Calculated properties

[r²SCAN+U+rVV10] lithium hexafluorostannate (P42/mnm, No. 136): E_form = -3.00 eV atom⁻¹
[r²SCAN+U] Cr2Si5O12 (Cmmm, No. 65): E_form = -2.82 eV atom⁻¹
[r²SCAN] GaTi3N4 (R-3m): E_form = -1.45 eV atom⁻¹
[r²SCAN] titanium cobalt gallium germanide (Ti3Co3GaGe2) (P-62m, No. 189): E_form = -0.54 eV atom⁻¹
[r²SCAN] Sr2CuNiCoFeN4 (P1, No. 1): E_form = -0.21 eV atom⁻¹
[r²SCAN] ordered Ge0.625Si0.375O2 (Cmmm, No. 65): E_form = -2.20 eV atom⁻¹
[r²SCAN] Rh-Pd-Zn compound RhPdZn2 (P4/mmm, No. 123): E_form = -0.56 eV atom⁻¹
[r²SCAN+rVV10] Th5CdGe4 (R3m): E_form = -0.65 eV atom⁻¹
[r²SCAN+rVV10] Cu3As2 (Ibam): E_form = 0.05 eV atom⁻¹
[r²SCAN] PtInSi2 (Cmce): E_form = -0.30 eV atom⁻¹
[r²SCAN+rVV10] magnesium aluminum antimonide (MgAlSb) (P3, No. 143): E_form = -0.21 eV atom⁻¹
[r²SCAN] nickel sulfide (Ni15S32) (C2/m, No. 12): E_form = -0.39 eV atom⁻¹
[r²SCAN+rVV10] ruthenium vanadium oxide (Ru2VO7) (Pnma, No. 62): E_form = -1.58 eV atom⁻¹
[r²SCAN] strontium zinc oxide (SrZn2O3) (Immm, No. 71): E_form = -2.06 eV atom⁻¹
[r²SCAN+U] calcium iron scandium oxide (CaFeScO4) (P4122, No. 91): E_form = -2.88 eV atom⁻¹
[r²SCAN+U] nickel palladium oxide (NiPd2O3) (Cm, No. 8): E_form = -0.74 eV atom⁻¹
[r²SCAN] Ca2OSe (P4/nmm, No. 129): E_form = -2.63 eV atom⁻¹
[r²SCAN+rVV10] scandium vanadium tungsten oxide (ScVWO7) (P213, No. 198): E_form = -2.77 eV atom⁻¹
[r²SCAN+rVV10] LaMg2AsS5 (P-1, No. 2): E_form = -1.48 eV atom⁻¹
[r²SCAN] yttrium scandium sulfide (YScS3) (Pnma, No. 62): E_form = -2.30 eV atom⁻¹
[r²SCAN] W-Ga compound WGa (C2/m, No. 12): E_form = 0.03 eV atom⁻¹
[r²SCAN] Mg3TiO5 (R-3m): E_form = -3.11 eV atom⁻¹
[r²SCANh] SrGa2O3S (P-31c): E_form = -2.21 eV atom⁻¹
[r²SCAN] CuAsS (Imm2, No. 44): E_form = -0.17 eV atom⁻¹ [experiment: CuAsS (Pnma): formation enthalpy -0.2215 eV/atom (298 K, EMF with Cu+ solid electrolyte)]
[r²SCAN+U] zinc scandium chromium oxide (ZnSc2CrO6) (P-1, No. 2): E_form = -2.87 eV atom⁻¹
[r²SCAN] barium ruthenium oxide (Ba2RuO6) (Cmcm, No. 63): E_form = -1.86 eV atom⁻¹
[r²SCAN] Au5Ge3F (P1): E_form = -0.32 eV atom⁻¹
[r²SCAN] barium strontium oxide (BaSr2O3) (P-3m1, No. 164): E_form = -2.88 eV atom⁻¹
[r²SCAN] zirconium niobium molybdenum arsenide (ZrNb2MoAs4) (Pm, No. 6): E_form = -0.71 eV atom⁻¹
[r²SCAN] Cu2Ti2O5 (P-1): E_form = -2.32 eV atom⁻¹
[r²SCAN] zirconium tantalum carbide (ZrTa2C2) (P-3m1, No. 164): E_form = -0.71 eV atom⁻¹
[r²SCAN] YBeVO4 (P21/m): E_form = -3.07 eV atom⁻¹